Calculated properties

Task: estimate the DFT-LDA result for a sheet of ZrSnSe4 [P2/m] (1 layer).
Answer: work function 6.14 eV

Task: estimate the DFT (PBEsol) result for a neutral Ag-on-Cd antisite defect (AgCd) in B2 AgCd (supercell of 32 atoms, under silver-rich conditions).
Answer: formation energy -0.02 eV

Task: estimate the DFT (PBEsol) result for the neutral Zn vacancy (VZn) (site 3 of 3) in CdZn₅O₆ [R3, #146] (periodic cell with 24 atoms) (remark: doubtful: the moment doesn't fit the electron count, so bands are partly filled on this k-mesh).
Answer: net spin moment of the cell 1.201 μB and largest spin moment on one atom 0.266 μB

Task: estimate the r2SCAN meta-GGA result for a Sb dopant on a Te site (SbTe) in NaAlSTe [Pmm2, #25] (1 in every 8 substituted).
Answer: substitution energy 1.03 eV

Q: What does DFT (PBEsol) give for InAlO₃ [C2/m, #12] (remark: doubtful)?
A: The hole mass (harmonic mean over directions) is 3.935 m_e.

Task: estimate the r2SCAN meta-GGA result for CuPt-ordered Ga2PAs [R3m].
Answer: calculated widest gap near the Fermi level 1.226 eV and calculated gap between filled and empty levels 1.226 eV
In the lab, Ga2PAs (alloy, F-43m) shows a band gap of 2.0 eV (300 K).

Q: What does vdW-DF2 give for the TiTa₂Si₆(001) surface [C222, #21] (13.1 Å thin film)?
A: The work function is 4.04 eV.

Q: What does revPBE+D3(BJ) give for an Al dopant on a Si site (AlSi) in EuGe2-type CaSi₂ (1 in every 18 substituted)?
A: The density of states within about 0.4 eV of the Fermi level is 0.197 states/eV per atom.

Q: What does DFT-LDA give for a neutral C interstitial in TaNb3N4 [Pmm2] (32-atom cell)?
A: The calculated gap between filled and empty levels is 0.000 eV.

Task: estimate the DFT-LDA result for the ordered W₀.₅Mo₀.₅Si₂(100) surface [C2/m, #12] (7.8 Å thin film).
Answer: work function 4.61 eV

Q: What does DFT (PBE) give for zinc-blende Sn₀.₅Ge₀.₅?
A: The volume is 30.0 Å³/atom.

Q: What does DFT (PBE) give for a Re dopant on a Mo site (ReMo) in ordered W₀.₅Mo₀.₅Se₂ [P-6m2, #187] (1 in every 4 substituted) (remark: doubtful)?
A: The net spin moment of the cell is 0.246 μB and the largest spin moment on one atom is 0.091 μB.

Q: What does DFT (PBE) give for a Zn dopant on an In site (ZnIn) in ordered In₀.₂₅Ga₀.₂₅Al₀.₅N [R3m, #160] (1 in every 4 substituted)?
A: The lattice constant a is 3.215 Å, the lattice constant c is 32.04 Å, the mean distance from the doped site to its 4 nearest neighbours is 2.019 Å and the change in volume per atom is -2.119 %.

Q: What does r2SCAN meta-GGA give for the tetragonal CsO₂(001) surface (7.1 Å thin film)?
A: The density of states within about 0.2 eV of the Fermi level is 2.202 states/eV per atom.

Task: estimate the r2SCAN meta-GGA result for the (11-20) surface of YAlO3 [R-3c] (5.3 Å film).
Answer: surface energy 1.41 J/m2

Task: estimate the DFT (PBEsol) result for a film with its surfaces parallel to the (111) planes of Ru (approximately 13 Å thick, with Pd on the outermost Ru sites).
Answer: work function 5.03 eV

Task: estimate the BLYP result for the CoWP(010) surface [Pnma, #62] (3.7 Å thin film).
Answer: work function 3.94 eV

Q: What does HSE06@PBE give for a nanosheet of CdI2-type SnSe₂ (layer count 5)?
A: The ionization energy is 6.24 eV.

Task: estimate the DFT (PBE) result for the (0001) surface of alpha-quartz SiO2 [P3221] (18.4 Å film) (remark: doubtful).
Answer: mean distance to the nearest neighbour 1.622 Å

Q: What does DFT (PBEsol) give for the costibite CoSbS(100) surface [Pmn2₁, #31] (9.0 Å thin film)?
A: The work function is 4.84 eV.

Task: estimate the rev-vdW-DF2 result for the (110) surface of rock-salt ZrN [Fm-3m] (8.1 Å film).
Answer: density of states within about 0.2 eV of the Fermi level 0.550 states/eV per atom

Task: estimate the PW91 result for the SnP(100) surface [I4mm, #107] (5.8 Å thin film) (remark: doubtful).
Answer: density of states within about 0.2 eV of the Fermi level 0.701 states/eV per atom

Q: What does vdW-DF-C09 give for P substituting for Se (next to 2 Hf and 1 Pt) in HfPtS2Se2 [Pm] (1 in 8) (remark: doubtful: it includes the strain energy of another functional's geometry)?
A: The substitution energy is 1.64 eV.

Task: estimate the SevenNet-l3i5 (machine-learned potential) result for the IrCuAl₃(11-20) surface [P3m1, #156] (6.3 Å thin film).
Answer: surface energy 1.38 J/m2

Task: estimate the r2SCAN meta-GGA result for CuAu-ordered GaSb₀.₅As₀.₅ [P-4m2, #115] (remark: doubtful: it includes the strain energy of another functional's geometry).
Answer: energy of mixing from GaAs and GaSb in the F-43m structure 33.95 meV/atom

Task: estimate the DFT (PBE) result for the neutral S vacancy (VS) (site 2 of 3) in ordered ZrS₁.₅Se₀.₅ [P-3m1, #164] (36-atom supercell, referenced to the pure elements) (remark: doubtful: it includes the strain energy of another functional's geometry).
Answer: formation energy 3.21 eV

Task: estimate the r²SCAN+rVV10 result for a N dopant on an O site (NO) (site 5 of 5) in Ag₂Nb₄O₁₁ [R3c, #161] (1 in every 22 substituted) (remark: doubtful: it includes the strain energy of another functional's geometry).
Answer: substitution energy 4.90 eV

Q: What does DFT (PBE) give for a film with its surfaces parallel to the (0001) planes of Co (approximately 10 Å thick, with Cu on the outermost Co sites)?
A: The net magnetic moment is 0.99 μB/atom.

Task: estimate the DFT-LDA result for the (101) surface of CoSn2 [I4/mcm] (10.2 Å film).
Answer: work function 4.57 eV

Task: estimate the DFT (PBE) result for a neutral La interstitial in hexagonal La2O3 [P-3m1] (30-atom cell).
Answer: largest shift of a host atom 0.311 Å

Q: What does PBE0@PBE give for the 4H-SiC(10-10) surface [P6₃mc, #186] (H-passivated thin film, t = 10.7 Å)?
A: The ionization energy is 5.95 eV.

Q: What does DFT (PBE) give for the ordered Mg₀.₅Zn₀.₅Te(11-20) surface [P3m1, #156] (6.7 Å thin film)?
A: The ionization energy is 5.62 eV.